S8 Ti1 Zr3, isolated sheet, constrained to the HfZr3S8 lattice by DFT-r2SCAN → hole effective mass m_h* harmonically averaged over directions 0.263 mₑ
cubic zinc telluride by PBE0@PBE → computed band gap E_g 2.97 eV; vs observed: band gap = 2.39 eV (2 K)
ringwoodite (dimagnesium silicate), -1.6% [110] uniaxial strain by DFT-PBEsol → mass per unit volume 3.578 g/cm3, mean distance to the closest neighbouring atom 1.779 Å, shortest Mg nearest-neighbour distance 2.046 Å, d_max from Mg to its first coordination shell 2.075 Å, mean strain normal to the load axis 0.370 %; vs observed: unstrained Mg2SiO4 (ringwoodite, Fd-3m): density = 3.563 g/cm³ (anhydrous)
B1 lead monoselenide, starting from the orthorhombic Pnma phase by rev-vdW-DF2 → volume per atom 29.3 Å³/atom; vs observed: volume = 28.67 Å³/atom (298 K, diffraction)